1. Ca2 La1 Pb3 Pd1 Pt2 in Amm2: vdW-DF-cx calculated band gap 0.00 eV
2. B8 MgTe: LC-ωPBE calculated band gap 5.81 eV [experiment: MgTe (zincblende, F-43m): band gap = 3.4 eV (direct, low temperature)]
3. davemaoite (CaSiO₃) in Pm3̄m, -0.75% biaxial strain in the (001) plane: WC electron effective mass 0.50 m_e
4. Pd3 Sn1 in Fm3̄m: PET-OMat-S (machine-learned potential) volume 16.5 Å³/atom [experiment: Pd3 Sn1 (Pm-3m): volume = 15.71 Å³/atom (diffraction)]
5. CoFe in P-3m1: EAM (force field) bulk modulus 188 GPa [experiment: CoFe (Pm-3m): bulk modulus = 188 GPa (300 K)]
6. K1 N6 Rb1 in I422: GW (G₀W₀@r²SCAN) calculated band gap 7.30 eV
7. Ag1 Ba4 Ni1 O8 in Cmmm, +2% uniaxial strain along [100], other dimensions held: DFT-r2SCAN density of states within about 0.4 eV of the Fermi level 0.619 states/eV per atom, spin polarisation near the Fermi level -27.11 %, largest spin moment on one atom 0.272 μB, energy relative to the unstrained cell 2.190 meV/atom, uniaxial stress, positive in tension 3.016 GPa
8. Al3 B1 N1 P3 in Cm, +2% biaxial strain in the (010) plane: DFT-r2SCAN lattice constant a 11.91 Å, lattice constant b 3.468 Å, lattice constant c 6.295 Å, density 2.569 g/cm³, mean distance to the nearest neighbour 2.005 Å, shortest distance from B to its first shell of neighbours 1.641 Å
9. Co1 Si1 Ta1 in F4̄3m: PBEsol+DMFT largest lasting moment of a d shell in the paramagnet 0.015 μB, largest instantaneous moment of a d shell 1.366 μB
10. Hf3 N4 Nb1 in Fmmm: PET-OMat-S (machine-learned potential) bulk modulus 260 GPa
11. BeTl2GeTe4 in Fmm2: DFT-r2SCAN volume 30.3 Å³/atom
12. Hf1 Pd12 Ti1 V2 in I4/mmm: MACE-MPA-0 (machine-learned potential) shear modulus (Hill average) 92.83 GPa, Young's modulus (Hill average) 237.5 GPa, elastic constant C11 315.2 GPa, elastic constant C12 89.94 GPa, elastic constant C13 133.4 GPa, elastic constant C33 267.9 GPa